Computed values

Task: estimate the hybrid DFT (HSE06) result for Pb2SSe (P4mm).
Answer: calculated band gap 0.72 eV
Experimentally, PbS0.5Se0.5 (alloy, Fm-3m) has a band gap of 0.33 eV (300 K).

Task: estimate the PET-OMAD-S (machine-learned potential) result for cesium silver indium chloride double perovskite ((001) in-plane biaxial strain of +4.5%, no out-of-plane cell relaxation).
Answer: energy relative to the unstrained structure 19.09 meV atom⁻¹ and average in-plane normal stress (+ tensile, − compressive) 1.892 GPa

Q: What does PET-OMat-S (machine-learned potential) give for HgAs2O6 (P-31m) (+2.25% biaxial strain in the (0001) plane)?
A: The energy relative to the unstrained structure is 12.59 meV atom⁻¹ and the average in-plane normal stress (+ tensile, − compressive) is 7.233 GPa.

Task: estimate the DFT (LDA) result for a free-standing 2D crystal of VSnSe4 (-1% uniaxial strain along the shortest lattice vector) (remark: doubtful).
Answer: max. atomic spin moment ms 0.000 Bohr magnetons

Q: What does MACE-MPA-0 (machine-learned potential) give for TaNbC2 (P-6m2)?
A: The GH is 77.40 GPa and the modulus of elasticity (Hill average) is 212.9 GPa.

Task: estimate the DFT (r2SCAN) result for ZrFe6Ge6 (P6/mmm) (ferromagnetic (0001) sheets with alternating magnetization).
Answer: cell volume per atom 14.0 Å³/atom
Experiment gives ZrFe6Ge6 (P6/mmm) a volume of 13.59 Å³/atom (diffraction).

Q: What does HSE06@PBE give for LuYAl2O6 (P4/mmm)?
A: The calculated Eg (direct) is 5.510 eV.

Q: What does PBE+U give for Li2Pt4BiAsO8 (P4mm)?
A: The calculated band gap is 0.51 eV.

Task: estimate the DFT-PBEsol result for Ga5P4As (R3m).
Answer: unit-cell parameter a 3.877 Å, c lattice constant 47.47 Å, theoretical density 4.414 g/cm3, mean nearest-neighbour distance 2.362 Å, distance from gallium to the closest atom in its first coordination shell 2.351 Å and maximum first-shell Ga–neighbour separation r_max 2.443 Å

Task: estimate the DFT (r2SCAN) result for Sn2Si3C4Ge (Cm) (+1% (001) biaxial strain) (remark: doubtful: the k-mesh, or the interpolation on it, may be too coarse).
Answer: near-Fermi-level density of states (DOS, window half-width ≈ 0.2 eV) 0.090 states/eV per atom

Task: estimate the PBE+D3(BJ) result for ZrVS2Te2 (P3m1).
Answer: theoretical density 5.747 g/cm3, mean nearest-neighbour distance 2.563 Å, unit-cell parameter a 3.501 Å, c lattice constant 12.56 Å and average distance from the Zr site to its 6 nearest neighbors 2.718 Å

Task: estimate the PET-OMat-S (machine-learned potential) result for NbSi7C4Ge4 (P3m1) (remark: doubtful: it includes the strain energy of another functional's geometry).
Answer: E_f 0.17 eV atom⁻¹

Q: What does DFT-PBE give for silicon dioxide (SiO2) (P212121) (-0.75% (100) biaxial strain)?
A: The energy relative to the unstrained structure is 0.407 meV atom⁻¹ and the average in-plane normal stress (+ tensile, − compressive) is -0.435 GPa.

Task: estimate the DFT-PBEsol result for YLuO3 (R3c) (-1.5% [11-20] uniaxial strain) (remark: doubtful).
Answer: directionally averaged hole effective mass (harmonic mean) 2.623 m_0

Q: What does PET-OMat-S (machine-learned potential) give for LiLa4AuO8 (Cmmm) (+3% [001] uniaxial strain)?
A: The energy relative to the unstrained structure is 9.275 meV atom⁻¹ and the uniaxial normal stress (compression negative) is 6.628 GPa.

Task: estimate the HSE06@PBE result for cinnabar-type mercuric telluride (at the lattice parameters of CdTe).
Answer: calculated Eg (direct) 0.927 eV
As measured, unstrained HgTe (F-43m) has a band gap of 0.0 eV (300 K).

Q: What does PET-OMAD-S (machine-learned potential) give for HgPbSSe (P3m1)?
A: The elastic stiffness c11 is 48.08 GPa, the elastic stiffness c12 is 33.82 GPa, the elastic stiffness c13 is 36.10 GPa, the elastic stiffness c33 is 55.18 GPa and the elastic stiffness c44 is -17.20 GPa.

Q: What does AM05 give for KMgScN2 (P-4m2) (uniaxial ε_[001] = +2.4%, ε⊥ = 0)?
A: The energy relative to the unstrained structure is 2.439 meV atom⁻¹ and the uniaxial normal stress (compression negative) is 1.662 GPa.

Q: What does DFT-PBE give for RuCoPtNi (Pmmm)?
A: The calculated band gap is 0.00 eV.

Task: estimate the MS2 result for cubic BaFeO3 (Pm-3m).
Answer: near-Fermi-level density of states (DOS, window half-width ≈ 0.2 eV) 0.221 states/eV per atom and electron spin polarization in an energy window around EF -22.71 %

Q: What does DFT-PBEsol give for AlBP2 (P-4m2) (remark: without LO-TO splitting)?
A: The highest phonon wavenumber at q = 0 (without LO–TO splitting) is 666 1/cm.

Task: estimate the PET-OMAD-S (machine-learned potential) result for anatase titania (-2% [001] uniaxial strain).
Answer: min. optical phonon freq. at Γ (imag. as negative) 120.1 1/cm

Q: What does DFT-PBE give for tetragonal hafnia (-0.5% [001] uniaxial strain)?
A: The average transverse strain is 0.049 %.

Task: estimate the DFT (LDA) result for Al2AsBi (P3m1).
Answer: GH 27.25 GPa, modulus of elasticity (Hill average) 70.41 GPa, elastic stiffness c11 95.05 GPa, elastic stiffness c12 42.46 GPa, elastic stiffness c13 29.00 GPa and elastic stiffness c33 116.4 GPa